Calculated properties

According to DFT-HSE06, K2Mo2O7 [P-1, no. 2] has an ε_s of 11. When it is measured, the static permittivity is 7.5 (triclinic, ceramic, at microwave frequency). At the DFT-PBEsol level, BN [F-43m] shows an ε_s of 7. In experiments on it, the static permittivity is 7.1 (300 K, infrared reflectivity). According to r2SCAN0, cubic BaZrO3 [Pm-3m] has an ε_s of 44. As measured, BaZrO3 (Pm-3m) has a static permittivity of 43 (cubic perovskite). At the revPBE+D3 level, LiFePO4 [Pnma, no. 62] (remark: D3 may have made this false) shows an ε_s of 10. According to RPBE, NaV2O5 [Pmmn] has an ε_s of 11. As measured, NaV2O5 (Pmmn) has a static permittivity of 7.5 (single crystal, along c, far-infrared interference fringes at 1.2 THz). At the DFT (LDA) level, paratellurite (TeO2) shows an ε_s of 27. Experimentally, it has a static permittivity of 23.44 (paratellurite, single crystal, 300 K). At the B3LYP level, Na2W2O7 [Cmce, no. 64] shows an ε_s of 9. In experiments on it, the static permittivity is 8.1 (ceramic, microwave frequency). According to r2SCANh, B1 RbF has an ε_s of 6. As measured, RbF (Fm-3m) has a static permittivity of 6.5 (table mostly at 300 K). At the DFT-PBEsol level, TbMnO3 [Pnma] shows an ε_s of 23. In experiments on it, the static permittivity is 16.27 (single crystal, along a, 300 K, infrared reflectivity). At the HSE06+D3 level, KI [Fm-3m] shows an ε_s of 5. In the lab, it shows a static permittivity of 5.1 (table mostly at 300 K). According to DFT (LDA), BiTaO4 [Pnna] has an ε_s of 57. Measurements on BiTaO4 (phase not stated) find a static permittivity of 43.5 (ceramic, at microwave frequency). According to DFT-PBE, monoclinic GaTe [C2/m, no. 12] has an ε_s of 10. Measurements on it find a static permittivity of 10.6 (in the basal plane). At the DFT-r2SCAN level, ZnO shows an ε_s of 9. Measurements on it find a static permittivity of 8.33. According to RPBE, orthorhombic Sb2Se3 (remark: it relaxed far from the starting structure) has an ε_s of 44. Experimentally, it has a static permittivity of 110 (approximate, at 10 GHz). According to revPBE+D3, rock-salt CaS [Fm-3m] has an ε_s of 11. When CaS (Fm-3m) is measured, the static permittivity is 9.3. At the HSEsol level, Ba(N3)2 [P21/m, no. 11] shows an ε_s of 7. In experiments on Ba(N3)2 (P21/m), the static permittivity is 7.7.